## Ni3Ga2Sn2 (Cm), +1% uniaxial strain along [100]
r²SCAN+rVV10 results
density of states within about 0.2 eV of the Fermi energy: 0.453 states/eV per atom

## monoclinic Pb₄SOSeTe (Pm)
HSE06@PBE results
calculated bandgap energy: 1.3 eV

## rhombohedral SnZnTeSe (R3m)
DFT-PBE results
remark: doubtful: the gap is so narrow that the bands may be inverted
CBM effective mass: 0.11 m_e

## cubic In₆PtGe₂O₉ (Fm3̄m), ε_biax = +1.5% in the (001) plane
DFT-PBE results
mean atomic volume: 15 Å³ per atom
expt.: unstrained In6PtGe2O9 (Fm-3m): volume 14.14 Å³/atom (293 K, diffraction)

## hexagonal ordered Ba₀.₅Sr₀.₅MnO₃ (P6̄m2), under uniaxial strain of -2.4% in the [11̄00] direction
MACE-MPA-0 (machine-learned potential) results
remark: not the ground state
elastic strain energy: 3.456 meV atom⁻¹
longitudinal stress in uniaxial tension (+) or compression (−): -3.382 GPa

## Pb2AlNbO6 (P4/mmm), +2% biaxial strain in the (001) plane, other dimensions held
DFT-PBEsol results
calculated bandgap energy: 0.8 eV

## tetragonal LaRh₂As₂ (P4/nmm), ε_biax = -1.5% in the (001) plane
DFT-PBE results
calculated bandgap energy: 0.0 eV
expt.: unstrained LaRh2As2 (tetragonal CaBe2Ge2-type, P4/nmm): band gap 0 eV (metallic, no gap)

## Ti₃SnS₈, two-dimensional structure
GFN1-xTB (tight binding) results
remark: doubtful: the gap is so narrow that the bands may be crossed or inverted
calculated smallest direct gap: 0.094 eV

## GaAl2B3N6 (Cm)
vdW-DF-C09 results
CBM effective mass: 0.55 m_e

## ordered WSe₁.₅S₀.₅, two-dimensional structure
DFT-PBE results
remark: doubtful
CBM depth below vacuum: 3.8 eV

## GaN
WC results
mean atomic volume: 12 Å³ per atom
expt.: volume 11.52 Å³/atom (diffraction)

## cubic Ni₃Pd (Pm3̄m), at the lattice parameters of PdPt₃
DFT-PBE results
remark: doubtful
average Fermi velocity: 1.793 10⁵ m/s

## orthorhombic Sr₃Ru₂SnO₉ (Cmmm), ε_biax = -0.75% in the (001) plane
MACE-MPA-0 (machine-learned potential) results
mean atomic volume: 13 Å³ per atom

## 8H-ZnS, ε_biax = +1.2% in the (0001) plane
DFT (r2SCAN) results
CBM effective mass: 0.19 m_e
expt.: unstrained ZnS (phase not stated): electron mass 0.28 m_e (300 K)

## trigonal TiNb₂MoN₄ (P3m1), ε_biax = +1% in the (112̄0) plane
DFT (r2SCAN) results
density of states within about 0.2 eV of the Fermi energy: 0.366 states/eV per atom
elastic strain energy: 4.105 meV atom⁻¹
avg. in-plane stress (+ = tension): 6.566 GPa

## cubic CdSc₂S₄ (Fd3̄m)
DFT-PBEsol results
calculated smallest direct gap: 0.791 eV
expt.: optical gap 2.3 eV (spinel, optical absorption)

## SnSiO4 (P-6m2)
DFT-PBEsol results
E_f: -2.0 eV atom⁻¹

## rhombohedral RuH₃ (R3̄c)
DFT (LDA) results
magnetization M: 0.0 μ_B/atom

## orthorhombic AgNO₂ (Imm2), +2.4% strain along the [100] axis, no transverse cell relaxation
r²SCAN+D3(BJ) results
harmonic mean of the directional hole effective masses: 1.676 m_e
elastic strain energy: 0.700 meV atom⁻¹
longitudinal stress in uniaxial tension (+) or compression (−): 0.682 GPa

## orthorhombic H₂SeO₄ (P2₁2₁2₁)
r²SCAN+D3(BJ) results
mean atomic volume: 11 Å³ per atom
expt.: volume 11.54 Å³/atom (diffraction)

## hcp Au
SevenNet-l3i5 (machine-learned potential) results
remark: without LO-TO splitting
maximum zone-center phonon frequency (no LO-TO splitting): 107 cm^-1

## rock-salt InN
DFT (LDA) results
GH: 108.4 GPa
Young's modulus E in the Hill approximation: 272.0 GPa
relative energy vs. the wurtzite polymorph: 133.1 meV atom⁻¹
VRH Poisson's ratio: 0.255
polycrystalline longitudinal sound velocity: 6.204 km s⁻¹
transverse sound velocity vt of the polycrystalline aggregate: 3.560 km s⁻¹

## Ge3Si3N8 (P-6), +1% biaxial strain in the (0001) plane
DFT-PBEsol results
CBM effective mass: 0.36 m_e

## trigonal Sr₃ZrTi₂O₉ (P3̄m1), [112̄0]–[0001] shear strain: +0.75%
hybrid DFT (HSE06) results
calculated smallest direct gap: 3.979 eV

## TaNbAsSb (Imm2), at 7.5 GPa
DFT-PBE results
density of states within about 0.2 eV of the Fermi energy: 0.212 states/eV per atom

## tetragonal Sr₂MnS₄ (I4/mmm), ε_biax = +3.6% in the (001) plane
DFT-PBEsol results
density of states within about 0.2 eV of the Fermi energy: 0.515 states/eV per atom
degree of spin polarisation around EF: 17.24 %
maximum site-projected spin moment: 3.123 μ_B
avg. in-plane stress (+ = tension): 2.943 GPa

## orthorhombic YSc₂In₂N₅ (Immm), ε_biax = -1% in the (100) plane
DFT-PBEsol results
CBM effective mass: 0.62 m_e

## orthorhombic ordered Ge₀.₅Si₀.₅O₂ (Cmmm), ε_biax = +1% in the (100) plane
DFT-PBE results
calculated bandgap energy: 2.6 eV

## rhombohedral Li₂HfMoO₆ (R3)
AM05 results
E_f: -2.5 eV atom⁻¹

## Si2N2O (Cmc21), +0.5% biaxial strain in the (001) plane
DFT-PBE results
maximum first-shell bond length around silicon: 1.747 Å
(001) out-of-plane strain: -0.147 %

## trigonal ordered Si₀.₅Ge₀.₅ (P3̄m1)
Tersoff (force field) results
mean atomic volume: 21 Å³ per atom

## tetragonal CsKMgSe₂ (P4̄m2)
HSE06@PBE results
calculated bandgap energy: 2.5 eV